When cadmium diarsenide [I4_122] (+1% biaxial strain in the (001) plane) is calculated with DFT-PBEsol (remark: without LO-TO splitting), the highest Γ-point phonon frequency is 252 cm^-1.
We ran DFT-PBEsol on anatase (titanium dioxide) (-2% biaxial strain in the (001) plane) and found that its atomic volume is 11.3 A^3/atom. Measurements on unstrained TiO2 (I41/amd) find a volume of 11.36 Å³/atom (diffraction).
When NiZnN2Cl2 [Amm2] (at 6 GPa) is calculated with DFT (LDA) (remark: doubtful: the average over energy may be far from the value at the Fermi level itself, and can even change the other way), the mean density of states in a window of roughly ±0.2 eV centred on EF is 0.418 states/eV per atom.
When Pb2SbTaO6 [P4/mmm] (at 8 GPa) is calculated with LAK, the mean density of states in a window of roughly ±0.2 eV centred on EF is 0.211 states/eV per atom.
We ran PET-OMat-S (machine-learned potential) on MgZnSeTe [Pmm2] and found that its heat of formation is -0.80 eV atom⁻¹.
We ran DFT-PBEsol on TaWCN [Pmm2] and found that its mean density of states in a window of roughly ±0.2 eV centred on EF is 0.085 states/eV per atom, its Hill-averaged shear modulus GH is 271.2 GPa and its E_Hill is 658.6 GPa.
We ran DFT-PBE on a 2D slab of ordered Sb2Se1.5Te1.5 (-3% biaxial strain in its plane) and found that its directionally averaged hole effective mass (harmonic mean) is 0.205 m0, its energy difference ΔE with respect to the unstrained lattice is 14.50 meV atom⁻¹ and its average in-plane stress (tensile positive) is -2.670 N/m.
We ran SCAN on a 2D slab of NbSn3S4Se4 and found that its mean density of states in a window of roughly ±0.2 eV centred on EF is 0.161 states/eV per atom.
We ran DFT-PBEsol on Cu2Al3 [P-3m1] and found that its atomic volume is 14.6 A^3/atom.
When SnGeSi2O8 [Cmm2] is calculated with DFT-PBEsol, the cell length a is 6.133 Å, the cell length b is 6.273 Å, the cell length c is 5.768 Å, the mass per unit volume is 5.620 g/cm^3, the average distance from each atom to its closest neighbor is 1.816 Å and the shortest center-to-vertex distance in the Si coordination polyhedron is 1.768 Å.
When CsSnCl2Br perovskite [P4/mmm] (+2% biaxial strain in the (001) plane) is calculated with DFT-r2SCAN, the strain perpendicular to the (001) plane is -0.610 %.
We ran HSE06@PBE on Ca2AsCl [P3m1] and found that its computed Eg is 2.35 eV.